{"formula": "Cu₂Ta₄O₁₁", "sg": "P2₁/c, monoclinic", "xc": "r2SCAN+U", "atomic volume [Å³ per atom]": 12.3}
{"formula": "Rb₆TlMnO₆", "sg": "P2₁, monoclinic", "xc": "r2SCAN+U", "atomic volume [Å³ per atom]": 21.6}
{"formula": "CaGa₂O₄ (calcium gallate)", "sg": "Pna2₁, orthorhombic", "xc": "r2SCANh", "atomic volume [Å³ per atom]": 12.9, "experiment": "volume = 12.69 Å³/atom (diffraction)"}
{"formula": "BaCu₆O₄", "sg": "I4₁22, tetragonal", "xc": "r2SCAN+U", "atomic volume [Å³ per atom]": 15.6}
{"formula": "Zr₄Ni₄GaGe₂As", "sg": "R3m, rhombohedral", "xc": "r²SCAN", "atomic volume [Å³ per atom]": 16.8}
{"formula": "ScSbS₃", "sg": "Pnma, orthorhombic", "xc": "r²SCAN", "atomic volume [Å³ per atom]": 23.7}
{"formula": "Rb₂CdZn₂GeTe₆", "sg": "C2/c, monoclinic", "xc": "r²SCAN", "atomic volume [Å³ per atom]": 36.2}
{"formula": "K₃TlF₆", "sg": "P2₁/c, monoclinic", "xc": "r2SCAN+rVV10", "atomic volume [Å³ per atom]": 17.9, "experiment": "K3TlF6 (Fd-3): volume = 17.80 Å³/atom (diffraction)"}